Computed values

fluorite HfO2, at 6 GPa by HSE06@PBE -> calculated smallest valence-to-conduction band gap at the same k-point 5.563 eV; vs experiment: HfO2 (phase not stated) at ambient pressure: smallest direct gap = 5.9 eV
MgZnSe2 (Cm) by HSE06@PBE -> calculated smallest valence-to-conduction band gap at the same k-point 2.833 eV
Cu2In2S3Se (C2) by PBE+D4 (remark: doubtful: the gap is so narrow that the bands may be crossed or inverted) -> calculated smallest valence-to-conduction band gap at the same k-point 0.028 eV; vs experiment: CuInSe0.5S1.5 (alloy, I-42d): band gap = 1.33 eV (film, 295 K, optical transmission)
monoclinic Na2LiSc3S6 (No. 10) by DFT-PBEsol (remark: doubtful: the gap is so narrow that the bands may be crossed or inverted) -> calculated smallest valence-to-conduction band gap at the same k-point 0.030 eV
CaH12O6Br2 (P321), +0.5% uniaxial strain along [0001] by LAK -> calculated smallest valence-to-conduction band gap at the same k-point 4.483 eV
tetragonal Li5Cl4Br (No. 139), at 16 GPa by HSE03 -> calculated smallest valence-to-conduction band gap at the same k-point 7.275 eV
orthorhombic Cu2GaAlO4 (No. 58), -3% biaxial strain in the (001) plane by DFT-PBEsol -> calculated smallest valence-to-conduction band gap at the same k-point 1.769 eV
trigonal SiGe (No. 156), at 2 GPa by PBE0 -> calculated smallest valence-to-conduction band gap at the same k-point 2.273 eV